r²SCAN+rVV10 gives calcite calcium carbonate in R3̄c (at p = 8 GPa) a computed bandgap of 5.8 eV.
r²SCAN gives Ca₂LiPO in P4/mmm an a of 4.647 angstrom, a c lattice constant of 3.997 angstrom, a theoretical density of 2.579 g/cm3 and an average nearest-neighbor distance ⟨d_NN⟩ of 2.342 angstrom.
r²SCAN gives TiRh2Al3 in P4/mmm an a of 2.946 angstrom, a c lattice constant of 9.808 angstrom, a theoretical density of 6.527 g/cm3, an average nearest-neighbor distance ⟨d_NN⟩ of 2.610 angstrom, a shortest Ti–X distance (X in the first shell) of 2.816 angstrom and a largest Ti–ligand distance in the first coordination shell of 2.946 angstrom.
PBEsol predicts that SnPt₂AgSr in I4̄m2 has an electrical resistivity at 300 K of 17 uOhm cm.
HSE06+D3(BJ) gives TiZr₂Te₆ in P3̄m1 a computed bandgap of 0.0 eV.
MGGAC predicts that Cs₂TiCl₆ (cesium hexachlorotitanate) in P3̄m1 has a computed bandgap of 2.8 eV. Measurements on Cs2TiCl6 (Fm-3m) find an optical gap of 2.54 eV (film, optical absorption onset).
PBEsol gives PtCu₄Hf in F4̄3m a lowest zone-center optical phonon frequency (negative if imaginary) of 102.8 cm^-1.
LDA gives Ir4As4TeSe3 in R3 an average ε_∞ of 18.49 and a directionally averaged long-wavelength refractive index of 4.300.